According to DFT (PBEsol), monoclinic Nb$_{2}$AlN$_{3}$ (C2/m) has a min. internuclear distance of 2.011 Å. At the EAM (force field) level, the (110) surface plane of monoclinic Ni$_{2}$Al$_{5}$ (C2/m) (10.6-Å-thick slab) shows a surface formation energy of 1.42 J m-2. According to DFT (PBE), the (11$\bar{2}$0) surface plane of trigonal CdMnTe$_{2}$ (P3m1) (4.5-Å-thick slab) (remark: not the ground state) has a total magnetic moment per atom of 1.25 Bohr magnetons per atom. At the DFT (PBEsol) level, a (110) film of Ta (about 14 Å thick) shows a density of states within about 0.2 eV of the Fermi energy of 1.246 states/eV per atom. At the MACE-MPA-0 (machine-learned potential) level, Cd2YBiO4Br2 (Pm) (remark: doubtful: the cell and its end members may not have kept one structure) shows a ΔH$_{mix}$ relative to CdBiO$_{2}$Br (P21/m) and CdYO$_{2}$Br (P21/m) of 2.744 meV per atom. According to DFT (PBEsol), neutral W on the Mo site (site 1 of 2) in orthorhombic WMo$_{4}$C$_{5}$ (Amm2) (30-atom supercell) has a density of states within about 0.4 eV of the Fermi energy of 0.203 states/eV per atom. According to DFT-LDA, Sb substituting for Sn in SnSiGe2 (P-4m2) (12.5% Sb) has an a of 4.088 Å, a cell length c of 5.793 Å, a mean distance between the dopant and its 4 nearest neighbours of 2.630 Å and a volume change per atom of 0.748 %. At the DFT (PBE) level, the (010) surface plane of monoclinic SnGe$_{2}$Te$_{3}$ (Cm) (6.4-Å-thick slab) shows an electron affinity χ of 4.21 eV. According to DFT-LDA, neutral P on the Ga site (site 2 of 3) in monoclinic Ga$_{3}$Al$_{2}$P$_{5}$ (Cm) (30-atom supercell, elemental reference states) (remark: doubtful: it includes the strain energy of another functional's geometry) has a formation enthalpy of 2.70 eV. At the DFT (PBEsol) level, the (110) surface plane of cubic Ni$_{2}$AgSn (Fm$\bar{3}$m) (8.6-Å-thick slab) shows a density of states within about 0.2 eV of the Fermi energy of 0.599 states/eV per atom. At the DFT (r2SCAN) level, the (10-10) surface of MgYGa (P-62m) (12.3 Å film) (remark: doubtful: it includes the strain energy of another functional's geometry) shows a surface formation energy of 1.44 J m-2. According to B3LYP, the (001) surface plane of α-cristobalite-like CO$_{2}$ (P4$_{1}$2$_{1}$2) (4.2-Å-thick slab) has a theoretical bandgap of 7.56 eV. According to PBE0@PBE, alpha-GeSe (Pnma) has a theoretical bandgap of 1.82 eV. As measured, it has a band gap of 1.2 eV (optical). According to DFT (PBE), trigonal Au$_{5}$CuSn$_{6}$ (P$\bar{3}$m1) has an a of 4.383 Å, a cell length c of 16.64 Å, a theoretical density of 10.56 g cm⁻³, an average distance from each atom to its closest neighbor of 2.800 Å and a min. internuclear distance of 2.615 Å. At the DFT (PBE) level, the (001) surface plane of α-ZnP$_{2}$ (4.6-Å-thick slab) shows an ionization energy of 4.99 eV. At the DFT (PBEsol) level, the (110) surface of ZnTe (F-43m) (13.0 Å film) shows a surface formation energy of 0.33 J m-2. Experiment gives it a surface energy of 0.56 J/m² ((110) face, fracture energy, fracture experiments). At the DFT (r2SCAN) level, Al at the Si position in spinel Mg$_{2}$SiO$_{4}$ (1 in every 8 substituted) (remark: doubtful) shows a net μ$_{spin}$ per cell of 0.000 μB and a maximum local spin moment of 0.000 μB. At the HSE06@PBE level, the (110) surface plane of β-Y$_{2}$Si$_{2}$O$_{7}$ (5.4-Å-thick slab) shows a theoretical bandgap of 5.36 eV. According to DFT-LDA, a neutral H interstitial in SnSi5 (P31m) (36-atom cell, Si-rich) (remark: doubtful: it includes the strain energy of another functional's geometry) has a formation enthalpy of 0.76 eV. At the PET-OMat-S (machine-learned potential) level, the (010) surface plane of orthorhombic NaCoF$_{4}$ (Cmmm) (3.6-Å-thick slab) shows a surface formation energy of 0.20 J m-2. At the PW91 level, the (010) surface plane of monoclinic Hf$_{5}$NbC$_{6}$ (C2/m) (9.8-Å-thick slab) shows a density of states within about 0.2 eV of the Fermi energy of 0.340 states/eV per atom. At the DFT (PBE) level, a sheet of ScBiSb2Se2Te4 shows an electron affinity χ of 4.36 eV. According to PBEsol+D3, a neutral P vacancy in cristobalite-type BPO$_{4}$ (30-atom supercell) has a net μ$_{spin}$ per cell of 1 μB and a maximum local spin moment of 0.222 μB. At the DFT (PBE) level, the (110) surface plane of tetragonal SiO$_{2}$ (I$\bar{4}$) (6.3-Å-thick slab) shows a theoretical bandgap of 3.42 eV. Experimentally, bulk SiO2 (phase not stated) has a band gap of 9.0 eV (indirect).